When BaVI4 (P2/m) (spins up-up-down) is calculated with rMS-RPBEl, the magnetic moment is 0.17 μB per atom.
We ran PET-OMat-S (machine-learned potential) on the copper manganese oxide CuMnO₂ (P-1) and found that its volume is 12.1 Å³ per atom. Measurements on CuMnO2 (C2/m) find a volume of 11.38 Å³/atom (diffraction).
We ran GGA-PBEsol on the rubidium lithium tantalum oxide RbLi₃Ta₄O₁₂ (Im-3) and found that its lowest optical phonon at the zone centre (negative if imaginary) is 47.05 cm⁻¹, its mean electronic relative permittivity is 5.669, its long-wavelength refractive index (mean over directions) is 2.381 and its birefringence (extraordinary less ordinary index) is 0.000.
We ran HSE on PbSnO3 (R-3) (at 6 GPa) (remark: doubtful: it includes the strain energy of another functional's geometry) and found that its enthalpy relative to the Fd-3m structure is -137.3 meV/atom.
We ran r²SCAN on CoPSe (P2₁/c) (at 12 GPa) and found that its calculated smallest direct gap is 0.889 eV.
When ZnIn3AsTe4 (P1) (P1 order with 44% unlike pairs) is calculated with HSE, the volume is 33.0 Å³ per atom.
We ran HSE06+D3 on chalcostibite CuSbS₂ and found that its calculated band gap is 1.78 eV. Experimentally, CuSbS2 (Pnma) has a band gap of 1.4 eV (powder, diffuse reflectance).
We ran HSE on the lanthanum tantalum sulfide La₃TaS₇ (Cmcm) and found that its lattice constant a is 13.43 Å, its lattice constant b is 8.633 Å, its lattice constant c is 9.164 Å, its density is 5.139 g/cm³, its mean distance to the nearest neighbour is 2.594 Å and its shortest distance from S to its first shell of neighbours is 2.422 Å.
When the tin copper zinc oxide SnCu₂Zn₃O₆ (P31m) is calculated with HSE, the formation energy is -1.14 eV per atom.
We ran HISS on Mg2CdY3Cu3 (Amm2) (-1.5% biaxial strain in the (001) plane) and found that its calculated band gap is 0.00 eV.
When the magnesium titanium nitride MgTiN₂ (R-3m) is calculated with RPA@r2SCAN, the formation energy is -1.44 eV per atom.
We ran r²SCAN on Cd₄MgSTe₄ (Cm) and found that its mean distance from the Mg site to its first shell of neighbours is 2.445 Å.
We ran HISS on the yttrium nickel oxide Y₂Ni₂O₇ (Fd-3m) and found that its Poisson's ratio (Hill average) is 0.253, its longitudinal speed of sound in a polycrystal is 8.398 km/s, its transverse speed of sound in a polycrystal is 4.831 km/s and its elastic Debye temperature is 731.4 K.
When intermetallic Sc₂Zn (I4/mmm) is calculated with MACE-MPA-0 (machine-learned potential), the volume is 21.0 Å³ per atom.
When intermetallic IrCu₃Al₆ (P3m1) is calculated with vdW-DF-C09 (remark: doubtful: it includes the strain energy of another functional's geometry), the formation energy is -0.36 eV per atom.
We ran r2SCAN+SOC on Sr4Zn3Ga (Pmm2) and found that its formation energy is -0.27 eV per atom.